First-principles data

crystal, symmetry, case, method, remark, result, experiment
the gas-phase ion-pair formation e⁻ + WO2Cl → WO2⁺ + Cl⁻ + e⁻, -, -, B2GP-PLYP-D3(BJ)//ωB97X-D3(BJ), not checked against measurements, thermodynamic energy threshold E_thr at 0 K 9.97 eV, -
melt-quenched amorphous InGaZnO₄ (quench rate 270 K/ps), -, "O atom (bonded to 2 Ga and 1 Zn; 2.20 Å from the defect) at interstitial H (charge -1; as a hydroxyl; nearest metals Zn at 2.4 Å, Zn at 2.5 Å, In at 2.7 Å, In at 2.8 Å and Ga at 3.2 Å)", r2SCAN, "not checked against measurements; a learned potential made the glass; metals trap two of the electrons, and in HSE06 such forms are almost never as stable as charge +1; without the cell's charged background, about 0.2 eV higher per unit of positive charge; with the core hole its sign may differ", "O 1s binding energy shift without final-state effects, relative to the O average in the defect-free film -0.30 eV; initial-state ΔBE(O 1s) vs. the same atom without the defect -0.37 eV", -
cleavage of the Si–O bond by HF in water for the Si(OH)₃-OSiH₃ cluster model of SiO₂, -, "no further explicit waters, etchant at 1 mol/L, associative path", ωB97M-V/SMD//B3LYP-D4, this method missed its lab check, "Gibbs energy of activation at 25 °C taken as the largest increase from the reactants or any preceding minimum 96.0 kJ mol⁻¹; log10 of the pseudo-first-order Eyring rate constant per bond in s⁻¹ at 25 °C and 1 mol/L etchant -4.0; log k2 (Eyring, per bond, k2 in M⁻¹ s⁻¹, 25 °C, infinite dilution) -4.0", -
bare Cu(111), -, "Cl atom (bonded to 3 Cu of the surface) of reacted SiCl4 (split into Cl3Si (on Cu) and Cl (on Cu)), coverage 1.14 per nm²", r2SCAN on r2SCAN+rVV10 geometries, other products may be lower, "ground-state partial charge on Cl from Bader analysis -0.53 e; final-state Bader charge of Cl, including the core-hole charge -0.02 e; Bader electrons gained by the adsorbate upon core-hole creation (overestimates the charge transfer) 0.56", -
substitutional gallium (Ga_In) with additional hydrogen near the a-HfO₂/a-In₂O₃ heterointerface, -, 3.1 Å into the a-In₂O₃ from interface 1, r2SCAN, one site in one model; the glass itself may hold the carrier; the same calculation in HSE06 missed its lab check, +3/+1 CTL referenced to the VBM of amorphous In₂O₃ 0.59 eV, -
reaction Ir(C2H4)2Cp(g) + 4 AlH(CH3)2(g) → IrAl(s) + AlCp(g) + 2 Al(CH3)3(g) + 2 C2H4(g) + H2(g) + 2 CH4(g), -, -, optB88-vdW//rev-vdW-DF2, "this method missed its lab check, putting depositions too far uphill", reaction energy without zero-point or thermal corrections -4.23 eV; reaction Gibbs energy at 200 °C with all gaseous species at partial pressures of 1 bar -5.57 eV; reaction Gibbs energy at 300 °C with all gaseous species at partial pressures of 1 bar -5.87 eV; reaction Gibbs energy at 400 °C with all gaseous species at partial pressures of 1 bar -6.16 eV, -
bcc Mo symmetric tilt Σ9 (221)/[1-10] GB with F solute, -, "site of lowest segregation energy, one solute atom per 0.89 nm²", r2SCAN, -, shortest F-Mo distance from the solute 2.19 Å; net atomic charge of the F solute (Bader) -0.81 e; Voronoi volume of the F solute 13.7 Å3, -
polar o-phase (Pca21) Hf₀.₅Zr₀.₅O₂ (101) film with 8 layers of metal ions and vacuum on both sides, -, "clean slab, biaxial strain of +3%, polar axis along c, alternating Hf/Zr layers", r2SCAN+rVV10, this method missed its lab check; it may have no barrier to the lower form; only metastable, relative change in interlayer spacing from the bulk value for cation layers 1 and 2 (layer 1 at the positive face of the polarisation) -30.0 %; relative change in interlayer spacing from the bulk value for cation layers 2 and 3 (layer 1 at the positive face of the polarisation) 16.6 %; relative change in interlayer spacing from the bulk value for cation layers 3 and 4 (layer 1 at the positive face of the polarisation) -8.1 %; relative change in interlayer spacing from the bulk value for cation layers 4 and 5 (layer 1 at the positive face of the polarisation) 2.0 %; relative change in interlayer spacing from the bulk value for cation layers 5 and 6 (layer 1 at the positive face of the polarisation) -1.6 %; relative change in interlayer spacing from the bulk value for cation layers 6 and 7 (layer 1 at the positive face of the polarisation) 0.0 %, -
reaction of adsorbed cyclo[CCH₂CH₂CHCHCH₂CH₂CH] with adsorbed O to adsorbed cyclo[CCH₂CH₂CHCCH₂CH₂CH] and OH on Ir(111), -, -, RPBE//rev-vdW-DF2, not checked against measurements, ΔrE for separately adsorbed species -0.08 eV, -
an adlayer of CH3C on Mo/Si-terminated tetragonal MoSi2(110), -, 1.25 nm² cell, r2SCAN+rVV10//rev-vdW-DF2, not checked against measurements; the surface itself rearranges, "mean formation energy per adsorbate at 8.8 per nm², against CH₄(g) and H₂(g) 2.29 eV; mean formation energy per adsorbate at 9.6 per nm², against CH₄(g) and H₂(g) 2.43 eV; mean formation energy per adsorbate at 10.4 per nm², against CH₄(g) and H₂(g) 2.55 eV", -
Co, P63/mmc, "cleavage through a sheet of P on Co sites in the (0001) plane, 4.78 P per nm² or 1 per 4 primitive cells of the plane, neutral cell, cut between atomic planes 1.98 Å apart, with P in the crystal before cleaving", PBEsol, -, partial charge on phosphorus from Bader analysis -0.38 e; shortest phosphorus-cobalt distance 2.427 Å; local magnetic moment on P 0.02 μB; length increase ΔL perpendicular to the sheet -0.03 Å, -
gaseous BiOCl, -, name: chlorooxobismuth, binary-encounter-Bethe (BEB) theory on Hartree-Fock orbitals with an ωB97M-V threshold, not checked against measurements, total ionization cross section at an incident electron energy of 10 eV 0.00919 Å²; total ionization cross section at an incident electron energy of 12 eV 0.318 Å²; total ionization cross section at an incident electron energy of 15 eV 1.53 Å²; total ionization cross section at an incident electron energy of 20 eV 3.64 Å²; total ionization cross section at an incident electron energy of 30 eV 6.38 Å²; total ionization cross section at an incident electron energy of 50 eV 8.52 Å², -
amorphous InZnO_x (In/Zn = 1/3), -, "Zn atom (bonded to 5 O; 3.73 Å from the defect) at interstitial H (charge -1; as H on metal; nearest metals Zn at 1.7 Å, Zn at 1.7 Å, Zn at 2.6 Å, Zn at 2.6 Å and Zn at 2.7 Å)", HSE06 on r2SCAN geometries, such values missed their lab check; a learned potential made the glass; usually not the lowest form at this charge, ⁶⁷Zn NQCC (C_Q) 9.1 MHz, -
gaseous Ni(CO)3(py), -, py: pyridine, PBE0-D3(BJ), -, molecular dipole 6.11 D; energy of the highest-lying occupied molecular orbital -6.46 eV; calculated ε_LUMO − ε_HOMO 4.73 eV; ZPE 302.1 kJ mol⁻¹; standard molar entropy at 298 K 494 J/(mol K); harmonic IR peak position of the most intense band 2094 cm⁻¹, -
amorphous InGaO_x (In/Ga = 1/1), -, "O atom (bonded to 2 In and 1 Ga; 2.65 Å from the defect) at an O vacancy holding one H (charge -1; as H on metal; the missing O was bonded to 3 In and 1 Ga; nearest metals In at 2.0 Å, Ga at 2.1 Å, In at 2.2 Å, In at 2.4 Å and Ga at 3.2 Å)", HSE06 on r2SCAN geometries, "such values missed their lab check; a learned potential made the glass; it may ionize in a larger cell; metals trap two of the electrons, and in HSE06 such forms are almost never as stable as charge +1", C_Q(¹⁷O) 4.79 MHz, -
indium(III) phosphide (InP), F-43m, "under uniaxial compression along [111], all other stress components relaxed", RPBE, -, compressive true stress σ_true at 12% compressive strain 11.1 GPa; compressive true stress σ_true at 14% compressive strain 12.5 GPa; compressive true stress σ_true at 16% compressive strain 13.7 GPa; compressive true stress σ_true at 18% compressive strain 14.7 GPa; compressive true stress σ_true at 20% compressive strain 15.6 GPa; compressive true stress σ_true at 22% compressive strain 16.0 GPa, -
added Li atom in a-WO₃, -, EF at midgap, r2SCAN+rVV10 on r2SCAN geometries, not checked against measurements; a learned potential made the glass, charge state with the lowest formation energy 1 e, -
non-crystalline Ta₂O₅ with 4.7 surface OH groups per square nanometer, -, "HfCl4 adsorbed on a full inhibitor layer of bis(dimethylamino)dimethylsilane (bound by SiMe2(NMe2)2 + H* → SiC4H12N* + C2H7N; 3.1 per nm²), lateral cell area: 1.27 nm²", transition-state theory on optB88-vdW//r2SCAN+rVV10, not checked against measurements; one patch of a glass that a learned potential made; the slab has a lower form; with estimated vibrations, log10(k_des/s⁻¹) for molecular desorption at 150 °C 10.8; log10(k_des/s⁻¹) for molecular desorption at 250 °C 11.9; log10(k_des/s⁻¹) for molecular desorption at 350 °C 12.6, -
"SiH₃-SiH₃ + H₃PO₄ reaction in water (Si–Si cleavage, cluster model of Si)", -, "explicit solvation by 3 extra waters, 1 molar etchant, direct channel, not via an adduct", DLPNO-CCSD(T)/CBS//B3LYP-D4 plus ωB97M-V/SMD solvation, this method missed its lab check; the change with temperature is unreliable, log10 of the pseudo-first-order Eyring rate constant per bond in s⁻¹ at 80 °C and 1 mol/L etchant -10.7; log10 of the pseudo-first-order Eyring rate constant per bond in s⁻¹ at 160 °C and 1 mol/L etchant -8.0, -
bare Ru(0001) slab, -, "reaction TiI4 → TiI3* + I*, lateral cell area: 1.01 nm²", r2SCAN+rVV10, -, transition-state Bader charge of the reacting Ru atom 0.01 e; transition-state Bader charge of the reacting Ti atom 1.32 e; transition-state Bader charge of the reacting I atom -0.26 e, -
methylated silica glass (SiCOH) with equal numbers of methyl groups and Si atoms (simulation cell Si₂₂C₂₂O₃₃H₆₆), -, "one CH4 molecule, guest stationary in the most stable position of one cell, its centre 2.1 Å from the nearest atom of the empty glass, nearest guest–host pair H–H at 2.43 Å", r2SCAN+rVV10, the glass is a bond-switching model, "highest harmonic frequency from the guest-only partial Hessian 3140 cm⁻¹; ω_harm of the guest (2nd highest mode, fixed host) 3120 cm⁻¹; 3rd highest harmonic eigenfrequency of the guest with the glass immobilised 3110 cm⁻¹; 4th highest guest harmonic frequency in the frozen-host approximation 3000 cm⁻¹; 5th highest guest harmonic frequency in the frozen-host approximation 1550 cm⁻¹; 6th highest guest harmonic frequency in the frozen-host approximation 1540 cm⁻¹", -
platinum (Pt), Fm-3m, "interstitial nitrogen atom (Nᵢ), p(NH₃) = p(H₂) = 1 bar, assuming no compound formation", PBEsol on rescaled r2SCAN geometries, "the same calculation in r2SCAN missed its lab check on heats of solution; run without spin, though r2SCAN would give the crystal moments", log₁₀ solubility of N (N/host atomic ratio) at 100 °C -38.2; log₁₀ solubility of N (N/host atomic ratio) at 400 °C -20.6; log₁₀ solubility of N (N/host atomic ratio) at 800 °C -12.3, -
non-crystalline SiO₂ with 4.1 surface OH groups per square nanometer, -, "tricarbonyl(cycloheptatriene)molybdenum adsorbed on a full inhibitor layer of butylphosphonic acid (bound by BuPO3H2 + OH* → PC4H10O3* + H2O; 3.4 per nm²), less one molecule per cell,, lateral cell area: 1.45 nm²", optB88-vdW//r2SCAN+rVV10, not checked against measurements; one patch of a glass that a learned potential made; the slab has a lower form, molecular adsorption energy (negative if bound) -1.03 eV, -
RuLaSi₃, I4mm, -, r2SCAN, -, a-axis length 4.262 Å; c-axis length 9.977 Å, "a = 4.263, c = 9.944 Å (BaNiSn3-type tetragonal, powder X-ray diffraction)"
"fluorinated hexagonal La2O3(0001), with 15.0 F per nm²", -, surface F atom (bonded to 3 La; 0.2 Å below the surface's top heavy atom; one of 10 alike), HSE06 ΔSCF on r2SCAN+rVV10 geometries, "its lab check passed, but had no case like this; one of several forms of this termination; the surface is metastable, as it has a lower form; a little less sure, as it converged slowly", "F 1s core ionization energy (vacuum-level reference, calibrated using one measured peak) 690.08 eV", -
"clean Si(001)-2×1, strained by +3.0% in its plane", -, "reaction SiHCl3(g) → SiHCl2* + Cl* (dissociative adsorption; the two halves go to the two atoms of one dimer) at whichever two nearby dimer atoms give the lowest path (bare Si and bare Si), 2.51 nm² cell", r2SCAN+rVV10, -, "r(Si-Si), bond formed, in the product geometry 2.33 Å; Cl-Si bond length of the newly formed bond in the product 2.08 Å", -
"bare, unpassivated (110) RuAl", -, "Cl atom (bonded to Zr, and to Ru of the surface; one of 4 alike) of intact adsorbed ZrCl4, at a coverage of 1.00/nm²", r2SCAN+rVV10, -, "Cl-Zr bond distance 2.52 Å; r(Cl_ads–Ru_surf) 2.52 Å; height along the surface normal, measured from the adsorbate-free slab's topmost heavy atom 2.6 Å", -
fcc Cu(111)–I4/mmm Al₄Ca(100) contact, -, "layers listed bottom to top, 26:3 commensurate supercell, up to 2% strain, close-packed directions misaligned by 8° between successive crystals", r2SCAN, this method missed its lab check; an idealized interface, Wa for Al₄Ca over Cu 2.21 J/m2, -
CCHCHCCHC on the Si-terminated C49-TiSi₂(021) surface (a < c < b), -, -, rev-vdW-DF2, -, nearest surface Si distance from adsorbate C 1.84 Å; nearest surface Ti distance from adsorbate C 2.19 Å; longest C–C bond in the adsorbed species 1.46 Å; longest intra-adsorbate C-H bond length 1.10 Å, -
Al(N(CH₃)₂)(acac)* → Al(acac)* + N(CH₃)₂* on the Al/Sc-terminated Al₃Sc(111) surface, -, acac: acetylacetonate, harmonic transition-state theory on r2SCAN+rVV10//rev-vdW-DF2, the same calculation in rev-vdW-DF2 missed its lab check on barriers, "log10 kf(200 °C) in s⁻¹ 1.7; log10 kf(300 °C) in s⁻¹ 3.7; log10 kf(400 °C) in s⁻¹ 5.0; 300 °C reverse rate constant per site at unit coverages, log10(k/s⁻¹) 7.9", -
Cu(acac)2 adsorbed on Al-terminated θ-CuAl2(001) precovered with 1.6 acac per nm², -, "1.83 nm² cell, acac: acetylacetonate", optB88-vdW//rev-vdW-DF2, "the same calculation in rev-vdW-DF2 missed its lab check on clean surfaces; the surface itself rearranges; the layer rearranges into a higher form than its reference, and a lower one may exist; it may split as it lands", binding energy to the surface (negative if bound) -4.52 eV, -
gaseous TeF4⁻, -, "doublet, anion of: tellurium tetrafluoride", ωB97X-D3(BJ), -, vibrational zero-point energy 0.164 eV; lowest harmonic frequency 97 cm⁻¹; maximum harmonic vibrational wavenumber 514 cm⁻¹, -